Calculated properties

We ran DFT-r2SCAN on YSc3O6 (space group Ia-3, cubic) and found that its compression modulus is 175 GPa. When Na3BP2 (space group P21/c, monoclinic) is calculated with r2SCAN+rVV10, the average volume per atom is 22.5 Å³ per atom. In the lab, it shows a volume of 23.12 Å³/atom (diffraction). We ran DFT-PBEsol on Li4RuH5(101) (space group I4/m, tetragonal) and found that its surface energy per unit area is 0.68 J m⁻². When NaAl(PO4)F (space group C2/c) is calculated with DFT-HSE06, the calculated E_gap is 7.75 eV.